First-principles data

| Formula | Space group | Case | Functional | Remark | Result | experimental value |
|---|---|---|---|---|---|---|
| wurtzite BeO | P63mc | at 6 GPa | PBEsol+D3 | - | average volume per atom 7 Å³ per atom | BeO (P63mc) at ambient pressure: volume = 6.90 Å³/atom (diffraction) |
| Y6AsPS4 | C2/m, monoclinic | - | GGA-PBEsol | - | formation energy -2.0 eV/atom | - |
| Ti2Co | I4/mmm, tetragonal | - | N12 | - | average volume per atom 14 Å³ per atom | Ti2Co (Fd-3m): volume = 12.70 Å³/atom (diffraction) |
| Ga2Al2PSb3 | P3m1 | - | r²SCAN | doubtful | c-axis lattice thermal conductivity at 300 K 13.99 W/mK | - |
| La4Au3Li | P4/mmm, tetragonal | - | PET-OMat-S (machine-learned potential) | - | bulk elastic modulus 44 GPa | - |
| ordered In0.2Al0.8P | Imm2, orthorhombic | - | r²SCAN | without LO-TO splitting | highest-frequency Γ mode without LO–TO splitting 451 cm^-1 | - |
| wurtzite boron nitride | - | +2.4% strain applied along the [11-20] axis | DD-r2SCANH | - | theoretical band-gap energy 7.3 eV | unstrained BN (hexagonal, P63/mmc): band gap = 5.95 eV |
| CuAl2 (copper dialuminide) | Cmmm, orthorhombic | - | r2SCAN-L | - | theoretical band-gap energy 0.0 eV | CuAl2 (CuAl2 type, I4/mcm): band gap = 0 eV (a metal, no gap) |